[r2SCAN+rVV10] C6H4ClCu2N5 (Cc): atomic volume = 10.7 Å3/atom; vs expt.: volume 11.31 Å³/atom (298 K, diffraction)
[r2SCAN] Ta6S (P-1): atomic volume = 17.5 Å3/atom; vs expt.: volume 17.26 Å³/atom (diffraction)
[r2SCAN] RhPtAs (F-43m): atomic volume = 16.1 Å3/atom
[r2SCAN] Ag2PtMg8 (C2/m): atomic volume = 19.6 Å3/atom
[r2SCAN] SnRh4As3 (Imm2): atomic volume = 16.5 Å3/atom
[r2SCAN] BiAu2Ag (P4/mmm): atomic volume = 20.4 Å3/atom
[r2SCAN] Cu2AgSiS4 (I-42m): atomic volume = 18.7 Å3/atom
[r2SCAN] Bi3Ba2RbO9 (P-3m1): atomic volume = 16.1 Å3/atom
[r2SCAN+rVV10] In2Bi (Immm): atomic volume = 28.7 Å3/atom
[r2SCAN+U] BaCo(CO3)F2 (P63): atomic volume = 12.6 Å3/atom
[r2SCAN+rVV10] UMg2Rb3S6 (C2/m): atomic volume = 24.9 Å3/atom
[r2SCAN+rVV10] RbTcH2Cl8 (P-1): atomic volume = 24.8 Å3/atom
[r2SCAN] AlZn3Mg2 (R-3m): atomic volume = 16.6 Å3/atom
[r2SCAN] Al4NiTb (Cmcm): atomic volume = 17.1 Å3/atom
[r2SCAN] hcp Pd (P63/mmc): atomic volume = 15.0 Å3/atom; vs expt.: Pd (Fm-3m): volume 14.75 Å³/atom (diffraction)
[r2SCAN+rVV10] ScHgCsCl6 (P312): atomic volume = 33.2 Å3/atom
[r2SCAN+rVV10] In2TbKCl6 (R3): atomic volume = 30.8 Å3/atom
[r2SCAN] ZnPt2Rh (Cmmm): atomic volume = 14.4 Å3/atom
[r2SCAN] Zn8Ir2Ni (Immm): atomic volume = 13.8 Å3/atom
[r2SCAN] Nb3B2 (P4/mbm): atomic volume = 12.7 Å3/atom
[r2SCAN] Cd4PbO5 (I4/m): atomic volume = 13.9 Å3/atom
[r2SCAN] RhRuLa2B2N2 (P-4m2): atomic volume = 14.0 Å3/atom
[r2SCAN] Al6Zn2Pd (Immm): atomic volume = 17.1 Å3/atom
[r2SCAN+rVV10] AgMgZn2Se4 (I-42m): atomic volume = 24.0 Å3/atom